First-principles data

We ran HSE06 hybrid DFT on Ag2InGaO4 (space group P-3m1) and found that its calculated minimum direct energy gap is 2.764 eV.

We ran vdW-DF2 on ThOHI (space group R$\bar{3}$m, rhombohedral) and found that its frequency of the lowest Γ-point optical mode (negative values denote imaginary frequencies) is 43.89 cm-1.

When ScNaS$_{2}$ (space group R$\bar{3}$m, rhombohedral) is calculated with DFT-LDA, the ΔE$_{f}$ is -2.01 eV/atom.

When InGaAlBSb$_{4}$ (space group P222, orthorhombic) is calculated with PET-MAD-S 1.6 (machine-learned potential), the volume is 27.3 Å³/atom.

We ran r2SCAN+SOC on Cu$_{6}$SnWSeS$_{7}$ (space group R3m, rhombohedral) and found that its ΔH$_{mix}$ relative to Cu$_{6}$SnWSe$_{8}$ (F$\bar{4}$3m) and Cu$_{6}$SnWS$_{8}$ (F$\bar{4}$3m) is 0.680 meV/atom.

When MoCo$_{2}$ (space group Fd$\bar{3}$m, cubic) is calculated with EAM (force field), the frequency of the lowest Γ-point optical mode (negative values denote imaginary frequencies) is 37.11 cm-1.

When MnRuZn$_{4}$ (space group P4/mmm, tetragonal) is calculated with DFT (PBEsol), the calculated energy gap is 0.00 eV.

When InBiO$_{2}$ (space group P6$_{3}$/mmc, hexagonal) is calculated with BEEF-vdW (remark: without LO-TO splitting), the highest Γ-point phonon frequency is 483 cm-1.

When Ga$_{2}$AlB$_{2}$N$_{5}$ (space group Cm, monoclinic) is calculated with MACE-MPA-0 (machine-learned potential), the frequency of the lowest Γ-point optical mode (negative values denote imaginary frequencies) is 137.4 cm-1.

We ran r2SCAN meta-GGA on LaNbS$_{4}$ (space group P2/c, monoclinic) and found that its frequency of the lowest Γ-point optical mode (negative values denote imaginary frequencies) is 70.04 cm-1.

We ran HSE06 hybrid DFT on NiPtSb$_{2}$ (space group P$\bar{3}$m1, trigonal) and found that its c$_{13}$ is 91.05 GPa, its c$_{33}$ is 220.9 GPa, its c$_{44}$ is 52.79 GPa, its Voigt-Reuss-Hill Poisson ratio ν$_{VRH}$ is 0.343, its longitudinal wave speed c$_{L}$ in a polycrystal is 4.194 km s⁻¹ and its transverse acoustic velocity v$_{T}$ in polycrystalline form is 2.051 km s⁻¹.

When TaPt (space group P4/nmm) (+3% biaxial strain in the (100) plane) is calculated with EAM (force field), the volume is 17.2 Å³/atom.

When InAl$_{6}$N$_{7}$ (space group R3m, rhombohedral) (+0.5% uniaxial strain along [0001]) is calculated with HSE12s, the calculated minimum direct energy gap is 2.585 eV.

We ran r2SCAN+rVV10 on Sn$_{3}$GeSe$_{4}$ (space group Pm, monoclinic) and found that its volume is 26.4 Å³/atom.

When PtRh$_{2}$Zn (space group Cmmm, orthorhombic) is calculated with HSE12, the electronic density of states near the Fermi level (within about 0.2 eV) is 0.484 states/eV per atom and the average Fermi velocity is 7.207 10⁵ m/s.

When ZrMo$_{2}$Si$_{6}$ (space group C222, orthorhombic) is calculated with PET-MAD-S 1.6 (machine-learned potential), the frequency of the lowest Γ-point optical mode (negative values denote imaginary frequencies) is 165.1 cm-1.

We ran DFT (PBEsol) on RaPdBr6 (space group R-3m) and found that its shear modulus (VRH average) is 9.87 GPa, its Hill Young's modulus E$_{H}$ is 25.75 GPa, its c$_{11}$ is 26.50 GPa, its c$_{12}$ is 14.13 GPa, its c$_{13}$ is 18.84 GPa and its c$_{33}$ is 56.95 GPa.

We ran HSE06 hybrid DFT on MgHg$_{2}$Te$_{3}$ (space group Cm, monoclinic) and found that its volume is 34.8 Å³/atom.

We ran AM05 on Y2RhAuAl4 (space group Amm2) and found that its volume is 18.7 Å³/atom.

When Pb$_{2}$ScNbO$_{6}$ (space group P4/mmm, tetragonal) is calculated with DFT (PBEsol) (remark: doubtful), the harmonic average of the effective mass of holes over crystal directions is 0.453 m_0.

We ran AM05 on Zr$_{4}$TiNb$_{3}$Ge$_{4}$ (space group I$\bar{4}$2m, tetragonal) and found that its calculated energy gap is 0.00 eV.

Experimentally, unstrained Cu3PS4 (Pmn21) has a volume of 17.52 Å³/atom (diffraction). We ran DFT (PBEsol) on enargite-type Cu$_{3}$PS$_{4}$ (-1% biaxial strain in the (010) plane) and found that its volume is 16.5 Å³/atom.

When NaH2N (Fddd) is measured, the volume is 11.79 Å³/atom (diffraction). We ran r2SCAN meta-GGA on NaH$_{2}$N (space group Pmmn, orthorhombic) and found that its volume is 9.4 Å³/atom.

We ran B1WC on SeO2 (space group P212121) and found that its calculated minimum direct energy gap is 4.698 eV.

When In$_{3}$Ga$_{3}$N$_{4}$As$_{2}$ (space group P3m1, trigonal) is calculated with DFT-LDA (remark: doubtful: it includes the strain energy of another functional's geometry), the ΔE$_{f}$ is -0.15 eV/atom.

When Ba$_{2}$Sr$_{2}$InGa$_{3}$Al$_{4}$ (space group I4mm, tetragonal) is calculated with r2SCAN meta-GGA, the ΔE$_{f}$ is -0.44 eV/atom.

When the indium gallium aluminum nitride InGaAl₂N₄ (space group I4̄2m, No. 121) (+2.4% biaxial strain parallel to (001), zero out-of-plane strain) is calculated with GW (G0W0 from r2SCAN), the calculated energy gap is 2.99 eV.

We ran DFT (PBEsol) on PdNiSi$_{4}$ (space group R$\bar{3}$m, rhombohedral) and found that its c$_{33}$ is 204.7 GPa, its c$_{44}$ is 26.27 GPa, its Voigt-Reuss-Hill Poisson ratio ν$_{VRH}$ is 0.431, its longitudinal wave speed c$_{L}$ in a polycrystal is 5.787 km s⁻¹, its transverse acoustic velocity v$_{T}$ in polycrystalline form is 2.016 km s⁻¹ and its Debye temperature from elastic wave velocities is 279.8 K.

We ran DFT (PBEsol) on PbCdSn$_{2}$Se$_{4}$ (space group C2/m, monoclinic) (+3% biaxial strain in the (010) plane) and found that its volume is 26.8 Å³/atom.

When Si$_{3}$Ge$_{7}$ (space group R3m, rhombohedral) is calculated with HSE06 hybrid DFT, the calculated energy gap is 0.93 eV.

We ran SCAN+rVV10 on BaHfSe$_{3}$ (space group R$\bar{3}$c, rhombohedral) and found that its harmonic average of the effective mass of holes over crystal directions is 0.242 m_0.

When Bi₂Sb₂SSeTe₄ (space group #8) (uniaxial [001] strain of +2%, laterally clamped) is calculated with r2SCAN+D3(BJ), the average nearest-neighbor distance ⟨d$_{NN}$⟩ is 2.914 Å, the smallest first-neighbour distance of sulfur is 2.582 Å and the maximum first-shell S–neighbour separation r$_{max}$ is 2.833 Å.